First-principles data

compound	symmetry	theory	remark	ΔE_f [eV atom⁻¹]	measured
AlCoPtZr	F4̄3m	r²SCAN	not the ground state	-0.9	-
AlMgCa	P6̄2m	r²SCAN	-	-0.2	-
BeMg₃H₄F₄	C2	PET-MAD-S 1.6 (machine-learned potential)	-	-1.8	-
Cs2SrCd2S4	C2/m	WC	-	-1.4	-
gallium nitride	P4₂/mnm	optB88-vdW	doubtful: it includes the strain energy of another functional's geometry	-0.5	GaN (P63mc): formation enthalpy -130 kJ/mol, or -0.67 eV per atom (a quantity whose measured values have been debated)
Cr₈Ta₃Hf	P4̄m2	r²SCAN	-	0.1	-
Cu2MgSnSSe3	Cm	vdW-DF	doubtful: it includes the strain energy of another functional's geometry	-0.5	-
Zn₃Sc	P6₃/mmc	MACE-MPA-0 (machine-learned potential)	-	-0.3	-
Cu₃MnAu₈	C2/m	GGA-PBEsol	-	0.0	-
TiSi5C6	R3	LAK	doubtful: it includes the strain energy of another functional's geometry	-0.2	-
strontium pyroantimonate weberite	-	GGA-PBEsol	-	-2.2	-
NaIBr2	R-3m	GGA-PBEsol	-	-1.0	-
GaCo₂Sc₃	P4/mmm	r²SCAN	-	-0.5	-
AgSrI₂Br	C2	WC	-	-1.3	-
GaTi₂N MAX phase	-	GGA-PBEsol	-	-1.3	-
Pt₃P₂	P4̄m2	r²SCAN	-	-0.3	-